3R-MoS2 (space group R3m), -1.5% uniaxial strain along [11-20]; rev-vdW-DF2; lattice constant a 3.168 Å; lattice constant c 18.51 Å; density 5.004 g/cm³; mean distance to the nearest neighbour 2.402 Å; shortest distance from Mo to its first shell of neighbours 2.402 Å; longest distance from Mo to its first shell of neighbours 2.415 Å [experiment: unstrained MoS2 (3R, R3m): a = 3.16, c = 18.33 Å, density 5.0098 g/cm³ (single crystal)]
chalcopyrite copper aluminum telluride; hybrid DFT (HSE06); lattice constant a 6.071 Å; lattice constant c 12.01 Å; density 5.190 g/cm³; mean distance to the nearest neighbour 2.612 Å; shortest distance from Al to its first shell of neighbours 2.632 Å; longest distance from Al to its first shell of neighbours 2.632 Å [experiment: a = 5.96, c = 11.77 Å (chalcopyrite, 298 K), density 5.5 g/cm³ (chalcopyrite)]
rhombohedral ordered Mg$_{0.6}$Hg$_{0.4}$Te (space group R3m), 2 GPa; hybrid DFT (HSE06); lattice constant a 4.541 Å; lattice constant c 55.10 Å; density 5.629 g/cm³; mean distance to the nearest neighbour 2.764 Å; shortest distance from Hg to its first shell of neighbours 2.792 Å; longest distance from Hg to its first shell of neighbours 2.804 Å
orthorhombic ordered Sn$_{0.375}$Si$_{0.125}$Ge$_{0.5}$ (space group Amm2); DFT (r2SCAN); lattice constant a 4.231 Å; lattice constant b 8.464 Å; lattice constant c 12.03 Å; density 5.202 g/cm³; mean distance to the nearest neighbour 2.535 Å
rhombohedral CuPtF$_6$ (space group R$\bar{3}$), +1% strain applied along the [0001] axis; DFT (r2SCAN); lattice constant a 4.918 Å; lattice constant c 13.89 Å; density 6.381 g/cm³; mean distance to the nearest neighbour 1.957 Å; shortest distance from Pt to its first shell of neighbours 1.953 Å; longest distance from Pt to its first shell of neighbours 1.953 Å
trigonal NbTi$_3$Sb$_2$P$_2$ (space group P3m1), +1.5% strain applied along the [0001] axis; DFT (r2SCAN); lattice constant a 3.639 Å; lattice constant c 12.75 Å; density 6.153 g/cm³; mean distance to the nearest neighbour 2.545 Å; shortest distance from P to its first shell of neighbours 2.428 Å; longest distance from P to its first shell of neighbours 2.481 Å
wurtzite indium(III) antimonide (space group P6$_3$mc), ε$_{biax}$ = -4.5% in the (0001) plane; DFT (r2SCAN); lattice constant a 4.416 Å; lattice constant c 7.802 Å; density 5.962 g/cm³; mean distance to the nearest neighbour 2.768 Å; shortest distance from In to its first shell of neighbours 2.768 Å; longest distance from In to its first shell of neighbours 2.823 Å [experiment: InSb (P63mc): a = 4.571, c = 7.522 Å (nanostructure, X-ray diffraction); unstrained InSb (cubic, F-43m): density 5.789 g/cm³ (single crystal, 298 K)]
BaCaBeSb2 (space group Cmc21), at 1.5 GPa; DFT (r2SCAN); lattice constant a 4.520 Å; lattice constant b 17.81 Å; lattice constant c 7.234 Å; density 4.905 g/cm³; mean distance to the nearest neighbour 2.886 Å; shortest distance from Be to its first shell of neighbours 2.641 Å
tetragonal SrZrO$_2$S (space group P4mm); DFT (r2SCAN); lattice constant a 3.993 Å; lattice constant c 5.814 Å; density 4.351 g/cm³; mean distance to the nearest neighbour 2.249 Å
tetragonal Ti$_2$WIn (space group P4/mmm), +1% strain applied along the [110] axis; DFT (r2SCAN); lattice constant a 3.306 Å; lattice constant c 6.393 Å; density 9.374 g/cm³; mean distance to the nearest neighbour 2.774 Å; shortest distance from In to its first shell of neighbours 2.925 Å; longest distance from In to its first shell of neighbours 3.306 Å
ZrCoZnIn (space group F-43m); DFT (r2SCAN); lattice constant a 6.367 Å; density 8.501 g/cm³; mean distance to the nearest neighbour 2.757 Å
orthorhombic dicobalt carbide (space group Pnnm), ε$_{biax}$ = -2.25% in the (001) plane; DFT (r2SCAN); lattice constant a 4.223 Å; lattice constant b 4.225 Å; lattice constant c 2.911 Å; density 8.305 g/cm³; mean distance to the nearest neighbour 1.845 Å; shortest distance from C to its first shell of neighbours 1.845 Å [experiment: Co2C (Pnnm): a = 4.465 Å (powder, on the paper's own axes); unstrained Co2C (Pnnm): density 7.76 g/cm³]
tetragonal Nb$_2$RuNi (space group P4/mmm); DFT (r2SCAN); lattice constant a 4.006 Å; lattice constant c 3.709 Å; density 9.639 g/cm³; mean distance to the nearest neighbour 2.730 Å
trigonal Sn$_4$Ge$_7$Si (space group P3m1), ε$_{biax}$ = -3% in the (0001) plane; DFT (r2SCAN); lattice constant a 4.061 Å; lattice constant c 21.21 Å; density 5.543 g/cm³; mean distance to the nearest neighbour 2.519 Å; shortest distance from Sn to its first shell of neighbours 2.558 Å; longest distance from Sn to its first shell of neighbours 2.719 Å
tetragonal WMoSn (space group I4/mmm), 3 GPa; DFT (r2SCAN); lattice constant a 3.180 Å; lattice constant c 21.81 Å; density 12.01 g/cm³; mean distance to the nearest neighbour 2.718 Å; shortest distance from Sn to its first shell of neighbours 2.819 Å; longest distance from Sn to its first shell of neighbours 3.224 Å
rhombohedral FrKF$_2$ (space group R$\bar{3}$m), ε$_{biax}$ = -1.2% in the (0001) plane; DFT (r2SCAN); lattice constant a 4.008 Å; lattice constant c 20.24 Å; density 5.311 g/cm³; mean distance to the nearest neighbour 2.797 Å; shortest distance from Fr to its first shell of neighbours 3.017 Å; longest distance from Fr to its first shell of neighbours 3.017 Å